Computed values

## trigonal AlAg in P$\bar{3}$m1, m/n superlattice, m = 4, n = 4
PET-MAD-S 1.6 (machine-learned potential) results
B$_{0}$: 88 GPa

## tetragonal USTe in P4/nmm
SevenNet-l3i5 (machine-learned potential) results
B$_{0}$: 72 GPa

## Zr6CN in P312
r²SCAN results
volumetric mass density: 6.352 g/cc
avg. NN distance r$_{NN}$: 2.279 angstrom
lattice constant a: 5.711 angstrom
lattice parameter c: 5.306 angstrom
average distance from Zr to its 2 nearest neighbors: 2.286 angstrom

## rhombohedral ordered Mo$_{1.5}$W$_{1.5}$Ge in R$\bar{3}$, m/n superlattice, m = 2, n = 2
PBEsol results
ΔH$_{f}$: -0.05 eV/atom

## Ca$_{2}$In$_{2}$S$_{5}$, two-dimensional structure
evGW0@PBEsol results
computed lowest direct bandgap: 2.661 eV

## tetragonal IrCo$_{2}$Ni$_{2}$ in P4/n, m/n superlattice, m = 2, n = 2
SevenNet-l3i5 (machine-learned potential) results
Voigt–Reuss–Hill shear modulus: 98.70 GPa
E$_{Hill}$: 262.5 GPa
Voigt-Reuss-Hill Poisson ratio ν$_{VRH}$: 0.330
isotropic aggregate V$_{P}$: 5.588 km/s
v$_{t}$ (polycrystal): 2.817 km/s
Debye temperature from elastic constants: 417.6 K

## MgZnPd6Cu4 in P-3m1, 2 + 2 superlattice
r²SCAN results
ΔH$_{f}$: -0.36 eV/atom

## C49 ZrSi$_{2}$
PBEsol results
atomic volume: 16.3 Å^3/atom
experimental value: volume 16.79 Å³/atom (diffraction)